First-principles data

Sn7Ge4Si in P3m1, trigonal, +0.8% biaxial strain in the (0001) plane; r2SCAN meta-GGA; density of states within about 0.4 eV of the Fermi level 0.092 states/eV per atom; energy relative to the unstrained cell 1.311 meV/atom; mean in-plane stress, positive in tension 0.860 GPa
CsK4H5 in C2/m; DFT (PBEsol); lowest optical phonon at the zone centre (negative if imaginary) 46.06 cm⁻¹; mean electronic relative permittivity 2.976; long-wavelength refractive index (mean over directions) 1.725
NiAlGe in F-43m, at 16 GPa; HSE06 hybrid DFT (remark: without LO-TO splitting); highest zone-center phonon frequency 346 cm-1
B3N2P in I-4m2, tetragonal, -0.8% uniaxial strain along [110]; r2SCAN meta-GGA; energy relative to the unstrained cell 0.871 meV/atom; uniaxial stress, positive in tension -4.184 GPa
CuCdAlTe3 in Cm, monoclinic; r²SCAN+D3(BJ)-ATM; volume 29 Å³/atom
ordered Mg0.4Hg0.4Zn0.2S in R3m, rhombohedral; DFT (PBEsol); elastic constant C13 43.90 GPa; elastic constant C33 101.4 GPa; elastic constant C44 15.68 GPa; Poisson's ratio (Hill average) 0.365; longitudinal speed of sound in a polycrystal 4.183 km/s; transverse speed of sound in a polycrystal 1.929 km/s
Mg3Pd4In2 in P-3m1, trigonal; BEEF-vdW; formation energy -0.6 eV/atom
RbMgTlF4 in I4mm, -2.4% biaxial strain in the (001) plane; r2SCAN meta-GGA; lattice constant a 3.934 Å; lattice constant c 14.36 Å; density 5.832 g/cm³; mean distance to the nearest neighbour 2.211 Å; shortest distance from Tl to its first shell of neighbours 2.783 Å; longest distance from Tl to its first shell of neighbours 3.086 Å
Pt9MgAl2 in P-3m1; PET-OMat-S (machine-learned potential); volume 15 Å³/atom
RhTeS2 in C2/m, monoclinic, +2.4% biaxial strain in the (001) plane; DFT (PBEsol); volume 21 Å³/atom
Sr2IrRuFe2Si4 in C222, orthorhombic; r2SCAN meta-GGA (remark: doubtful); formation energy -0.5 eV/atom
Rb3LaF6 in C2/m, monoclinic; DFT (PBEsol); mean electron effective mass 0.55 m_e
CuInS2 in R3m, rhombohedral; LAK (remark: doubtful: it includes the strain energy of another functional's geometry); energy relative to the I-42d structure 81.80 meV/atom
ZnHg3SeTe3 in R3m; r2SCAN meta-GGA; lowest optical phonon at the zone centre (negative if imaginary) 10.96 cm⁻¹; lattice thermal conductivity across the c axis at 300 K 0.379 W/(m K); lattice thermal conductivity along the c axis at 300 K 0.399 W/(m K)
Heusler TiCu2Al, +1.5% uniaxial strain along [110]; HISS; lowest optical phonon at the zone centre (negative if imaginary) 145.4 cm⁻¹
Nb5Ag in Cmmm, orthorhombic; MACE-MPA-0 (machine-learned potential); bulk modulus 154 GPa
Ba3SrTa2O9 in P-3m1, trigonal; DFT-LDA; volume 15 Å³/atom; vs experimental value: Ba3SrTa2O9 (P63/mmc): volume = 16.34 Å³/atom (diffraction)
BaAu2O2 in I41/amd; MACE-MPA-0 (machine-learned potential); volume 19 Å³/atom
TiAu2Sn in P4/mmm, tetragonal; DFT (PBEsol) (remark: without LO-TO splitting); highest zone-center phonon frequency 219 cm-1
Al3BN4 in P-43m, cubic, +0.5% biaxial strain in the (110) plane; DFT (PBEsol) (remark: without LO-TO splitting); highest zone-center phonon frequency 755 cm-1
Sc2PN in P4/mmm, tetragonal, at 4.5 GPa; DFT (PBEsol); volume 14 Å³/atom
Mn2IrGe in P4/mmm, tetragonal; DFT (PBEsol) (remark: without LO-TO splitting); highest zone-center phonon frequency 286 cm-1
Pb2CdSTe2 in P-3m1, trigonal; r²SCAN0; theoretical smallest direct gap 2.024 eV
SnSi2 in I4_1/amd, tetragonal, -2.25% biaxial strain in the (001) plane; HSE06 hybrid DFT; theoretical smallest direct gap 0.718 eV